{"formula": "TiCoFrOF5", "sg": "Imma", "xc": "r2SCAN+U", "volume [Å³ per atom]": 15.8}
{"formula": "InCrF3", "sg": "P-1", "xc": "r2SCAN+U+rVV10", "volume [Å³ per atom]": 15.5}
{"formula": "FrEuMo2O8", "sg": "P-3m1", "xc": "r2SCAN+U", "volume [Å³ per atom]": 22.5}
{"formula": "Mo2MnCl10", "sg": "P-1", "xc": "r2SCAN+U+rVV10", "volume [Å³ per atom]": 24.6}
{"formula": "HgCu3Rb4F12", "sg": "Im-3m", "xc": "r2SCAN+U", "volume [Å³ per atom]": 14.8}
{"formula": "Cu2AsO5", "sg": "Cmcm", "xc": "r2SCAN", "volume [Å³ per atom]": 10.7, "lab value": "Cu2AsO5 (Pnnm): volume = 13.06 Å³/atom (diffraction)"}
{"formula": "Co4TaYB4", "sg": "P4/mmm", "xc": "r2SCAN", "volume [Å³ per atom]": 10.6}
{"formula": "In3ZnBa3", "sg": "C2/m", "xc": "r2SCAN", "volume [Å³ per atom]": 36.1}
{"formula": "MgPdZn2", "sg": "I4/mmm", "xc": "r2SCAN", "volume [Å³ per atom]": 14.8}
{"formula": "Yb2TiB2O6", "sg": "C2/m", "xc": "r2SCAN+U", "volume [Å³ per atom]": 10.9}
{"formula": "ZnThPN", "sg": "R-3m", "xc": "r2SCAN", "volume [Å³ per atom]": 18.2}
{"formula": "SnSc2O2", "sg": "I4/mmm", "xc": "r2SCAN", "volume [Å³ per atom]": 17.1}
{"formula": "Ba4AgAu2", "sg": "Pnma", "xc": "r2SCAN", "volume [Å³ per atom]": 41.5}
{"formula": "Ni3TeSe", "sg": "P2_1/m", "xc": "r2SCAN", "volume [Å³ per atom]": 16.0}
{"formula": "In2Ba3Sb4", "sg": "C2/m", "xc": "r2SCAN+rVV10", "volume [Å³ per atom]": 36.3}
{"formula": "Mn3S4", "sg": "P-1", "xc": "r2SCAN", "volume [Å³ per atom]": 20.4}